DFT results

ordered Ta1.5Nb0.5C (space group No. 10)
functional: SCAN
calculated band gap: 0.00 eV

MoNbS3Se (space group No. 6)
functional: GFN1-xTB (tight binding)
lowest optical phonon at the zone centre (negative if imaginary): 108.9 cm⁻¹

Sc2InAlN4 (space group P2/m)
functional: PW91
calculated smallest direct gap: 1.526 eV

intermetallic Be12Zr (space group No. 139)
functional: DFT (PBE)
density: 2.795 g/cm³
mean distance to the nearest neighbour: 2.188 Å
lattice constant a: 7.513 Å
lattice constant c: 4.197 Å
mean distance from the Zr site to its 20 nearest neighbours: 2.753 Å

ruthenium monosilicide (RuSi) (space group No. 198), keeping the FeSi lattice
functional: GW (G0W0@PBE)
remark: doubtful: the step to a band edge, which was taken from another method's bands, may not hold here
calculated band gap: 0.21 eV

MgSnO2 (space group Imma)
functional: DFT (PBEsol)
calculated band gap: 1.56 eV

V3WO8 (space group P2/m)
functional: SevenNet-l3i5 (machine-learned potential)
remark: doubtful: it relaxed to a cell whose proportions differ from the given one's by over 8%
shear modulus (Hill average): 69.92 GPa
Young's modulus (Hill average): 186.5 GPa

rubidium mercury arsenide RbHg4As3 (space group No. 123)
functional: PET-OMat-S (machine-learned potential)
remark: doubtful: it relaxed to a cell whose proportions differ from the given one's by over 8%
shear modulus (Hill average): 6.03 GPa
Young's modulus (Hill average): 16.97 GPa
elastic constant C11: 39.86 GPa
elastic constant C12: 26.39 GPa
elastic constant C13: 25.48 GPa
elastic constant C33: 40.25 GPa

Ti3AlSi (space group Pm-3m)
functional: rVV10
calculated band gap: 0.00 eV

IrMoO5 (space group Amm2)
functional: r2SCAN meta-GGA
density of states within about 0.2 eV of the Fermi level: 0.242 states/eV per atom

CsZnAs3O6 (space group No. 146)
functional: DFT-LDA
calculated band gap: 2.81 eV

intermetallic MnPtGa (space group No. 194), uniaxially strained by +1% along [1-100], zero transverse strain
functional: DFT (PBEsol)
calculated band gap: 0.00 eV

SnGe3Si2N8 (space group No. 6)
functional: DFT (PBEsol)
shortest distance from Sn to its first shell of neighbours: 1.954 Å
longest distance from Sn to its first shell of neighbours: 2.035 Å

VTi3Si2Ge2 (space group No. 47)
functional: DFT (PBEsol)
density of states within about 0.2 eV of the Fermi level: 0.667 states/eV per atom

indium aluminum phosphide In2AlP3 (space group No. 156), uniaxially strained by +1.6% along [0001], zero transverse strain
functional: DFT (PBE)
hole mass (harmonic mean over directions): 0.189 m_e
energy relative to the unstrained cell: 2.270 meV/atom
uniaxial stress, positive in tension: 2.057 GPa

Pt6SiGe2 (space group P-6)
functional: DFT (PBE)
density of states within about 0.2 eV of the Fermi level: 0.233 states/eV per atom

Ga3AlO6 (space group R3), +2% biaxial strain in the (0001) plane
functional: DFT-LDA
mean electron effective mass: 0.26 m_e

ScSi2NbO8 (space group I-4m2), +1.2% biaxial strain in the (001) plane
functional: DFT (PBE)
strain normal to the (001) plane: -0.727 %

Al3P2As (space group No. 156)
functional: DFT (PBEsol)
static dielectric constant: 10.9

intermetallic Ag3Cu3Sn2 (space group No. 38), (001) in-plane biaxial strain of -1.6%
functional: DFT (PBEsol)
volume: 16.0 Å³/atom

lead tin titanium oxide Pb3SnTi2O9 (space group No. 99)
functional: DFT (PBE)
volume: 14.5 Å³/atom

intermetallic RuIr5 (space group No. 12), uniaxial strain ∥ [001]: -1.2%
functional: DFT-LDA
volume: 13.7 Å³/atom

GaNbS2Se2 (space group No. 6)
functional: r2SCAN+rVV10
remark: doubtful: it includes the strain energy of another functional's geometry
formation energy: -0.76 eV/atom

WC-type NbN (space group P-6m2), -1% uniaxial strain along [0001]
functional: DFT (PBE)
remark: without LO-TO splitting
highest zone-center phonon frequency: 539 cm-1

SnSi6C7 (space group No. 119), (001) in-plane biaxial strain of -2%
functional: DFT (PBE)
calculated band gap: 0.84 eV

C15 ZrNi2
functional: DFT (PBE)
volume: 14.1 Å³/atom
experiment: volume = 13.84 Å³/atom (diffraction)

C15 LaPt2 (space group No. 227)
functional: DFT (PBEsol)
remark: doubtful
volume: 19.3 Å³/atom
experiment: volume = 19.43 Å³/atom (diffraction)

Ga2Al2N3As (space group No. 160)
functional: DFT (PBE)
density of states within about 0.2 eV of the Fermi level: 0.156 states/eV per atom
shear modulus (Hill average): 40.48 GPa
Young's modulus (Hill average): 109.6 GPa
elastic constant C11: 206.1 GPa
elastic constant C12: 57.39 GPa
elastic constant C13: 91.86 GPa

ordered Ga0.75Al0.25As (space group No. 25), uniaxially strained by +3% along [100], zero transverse strain
functional: PET-OMAD-S (machine-learned potential)
energy relative to the unstrained cell: 7.193 meV/atom
uniaxial stress, positive in tension: 3.306 GPa

Ta5NbN6 (space group Cm), at 5 GPa
functional: DFT (PBE)
density of states within about 0.4 eV of the Fermi level: 0.113 states/eV per atom

ReO3-type aluminium fluoride
functional: LDA+SOC
remark: doubtful: it includes the strain energy of another functional's geometry
formation energy: -3.82 eV/atom
experiment: AlF3 (R-3c): formation enthalpy = -1504 kJ/mol (298 K)

gallium(II) selenide (GaSe), 2D form
functional: rev-vdW-DF2
mean electron effective mass: 0.15 m_e